Task: estimate the GGA-PBEsol result for intermetallic Hf5Cd in P4/mmm.
Answer: formation energy -0.01 eV/atom

Task: estimate the BLYP result for L21 AlCo2V (remark: doubtful: it includes the strain energy of another functional's geometry).
Answer: formation energy -0.40 eV/atom

Q: What does GGA-PBEsol give for Mg4ZnSe5 (magnesium zinc selenide) in R3m?
A: The theoretical smallest valence-to-conduction band gap at the same k-point is 1.876 eV.

Q: What does GGA-PBEsol give for MgCdZn2Se4 (magnesium cadmium zinc selenide) in R3m?
A: The formation energy is -0.76 eV/atom.

In the lab, unstrained CuYO2 (phase not stated) shows an optical gap of 3.5 eV.
Task: estimate the TASK result for 3R-CuYO2 (-1% strain applied along the [11-20] axis).
Answer: theoretical Eg 3.46 eV

Q: What does PBEsol+SOC give for Zr3V3SiAs2 in P-62m?
A: The magnetic moment per atom is 0.37 μB per atom.

Task: estimate the rVV10 result for AlMo4C2As in P-6m2 (with the lattice vectors of Nb4AlC2As).
Answer: theoretical Eg 0.00 eV

Q: What does GGA-PBEsol give for TiAu3 in I4/mmm?
A: The ab-plane ρ × λ is 9.987 10⁻¹⁶ Ω m² and the ρλ product along [001] is 14.01 10⁻¹⁶ Ω m².

Q: What does r²SCAN give for La6Pb3O2 (lanthanum lead oxide) in I4/mmm (with the lattice vectors of La6Sn3O2)?
A: The D(E) averaged from about 0.4 eV below to about 0.4 eV above EF is 0.493 states/eV per atom.

Task: estimate the MN12-SX result for AgMgAsO4 in Cmcm.
Answer: theoretical smallest valence-to-conduction band gap at the same k-point 3.628 eV

In experiments on Fe2B (tetragonal CuAl2-type, I4/mcm) at ambient pressure, the ordered moment is 1.9 μB (for Fe).
Q: What does HSE give for tetragonal iron hemiboride in I4/mcm (at 4 GPa)?
A: The D(E) averaged from about 0.2 eV below to about 0.2 eV above EF is 0.246 states/eV per atom, the spin polarization near the Fermi level is 0.13 % and the maximum atom-resolved spin moment is 2.811 μ_B.

Task: estimate the r²SCAN result for BeCd3S4 (beryllium cadmium sulfide) in P-43m.
Answer: crystal density 4.438 g cm⁻³, avg. NN distance rNN 2.300 Å, a 5.620 Å, mean nearest-neighbour (NN) distance of cadmium for a coordination number of 4 2.540 Å and mean nearest-neighbour (NN) distance of beryllium for a coordination number of 4 2.155 Å

Q: What does HSE12s give for A15 V3Ge in Pm-3n?
A: The minimum optical phonon frequency ω_min at the Γ point (imaginary modes negative) is 129.5 cm⁻¹.

Q: What does SCAN+rVV10 give for intermetallic TiAu2 in I4/mmm?
A: The theoretical Eg is 0.00 eV.

When unstrained SiO2 (quartz, P3121) is measured, the band gap is 9.0 eV (approximate).
Task: estimate the HSE result for silicon(IV) oxide (SiO2) in P2_1/c ((100) plane strained biaxially by +1.5%).
Answer: theoretical Eg 7.42 eV

Task: estimate the HSE03 result for intermetallic Ti8Mo2NiPt in I4/mmm.
Answer: theoretical Eg 0.00 eV

Task: estimate the GAM result for Hf4PdZn in Cmmm.
Answer: D(E) averaged from about 0.2 eV below to about 0.2 eV above EF 0.425 states/eV per atom

Q: What does GGA-PBEsol give for GdLaN2 (gadolinium lanthanum nitride) in R-3m?
A: The magnetic moment per atom is 1.75 μB per atom.

Q: What does r²SCAN give for Sn3SiGe4 in Cm (at 0.5 GPa)?
A: The longest center-to-vertex distance in the Ge coordination polyhedron is 2.650 Å and the ΔV/V0 is -0.847 %.

Task: estimate the r²SCAN result for CdSrOTe in P6_3mc.
Answer: theoretical smallest valence-to-conduction band gap at the same k-point 1.696 eV

Q: What does PET-OMat-S (machine-learned potential) give for Ga2Cu2SeTe3 in C2 ((001) plane strained biaxially by -3.6%) (remark: without LO-TO splitting)?
A: The highest phonon wavenumber at q = 0 (without LO–TO splitting) is 225 cm⁻¹.

Task: estimate the GGA-PBEsol result for Cd3HgZn3S7 in R3m (remark: without LO-TO splitting).
Answer: highest phonon wavenumber at q = 0 (without LO–TO splitting) 334 cm⁻¹

As measured, InP (F-43m) has a band gap of 1.3 eV (p-type).
Q: What does MGGAC give for zinc-blende InP in F-43m (-1% biaxial strain in the (110) plane)?
A: The theoretical Eg is 1.80 eV.

Q: What does r²SCAN give for MgZnS2 in P3m1 (at 4 GPa)?
A: The theoretical smallest valence-to-conduction band gap at the same k-point is 3.287 eV.

Q: What does HSE give for intermetallic HfAu4Al in Cmmm?
A: The atomic volume is 17.4 A^3/atom.

Task: estimate the SevenNet-0 (machine-learned potential) result for Mg3Ga3Si2TaO14 in P321.
Answer: atomic volume 11.5 A^3/atom

Task: estimate the GGA-PBEsol result for Mg3CdO4 (magnesium cadmium oxide) in C2/m.
Answer: atomic volume 10.4 A^3/atom

Task: estimate the optB88-vdW result for Mg3CdS3Se in Cm (remark: doubtful: it includes the strain energy of another functional's geometry).
Answer: formation energy -1.37 eV/atom

Q: What does PET-MAD-S 1.6 (machine-learned potential) give for intermetallic CaAgZnAl2 in Imm2?
A: The Hill-averaged shear modulus GH is 25.82 GPa, the Young's modulus (Voigt–Reuss–Hill average) is 68.17 GPa, the ν_VRH is 0.320, the speed of sound (longitudinal, polycrystalline) is 4.673 km s⁻¹, the shear sound speed (polycrystalline) is 2.404 km s⁻¹ and the ΘD (elastic) is 295.9 K.

Q: What does r²SCAN give for intermetallic W3Mo3Al2 in P-4m2?
A: The atomic volume is 15.4 A^3/atom.

Task: estimate the HSE result for Zn2Cd3Se4Te in Imm2.
Answer: atomic volume 27.6 A^3/atom

Q: What does r2SCAN+rVV10 give for Pb3S2Se in C2/c ((001) plane strained biaxially by -2.4%)?
A: The strain energy is 8.089 meV/atom and the direction-averaged in-plane stress σip (positive for tension) is -2.028 GPa.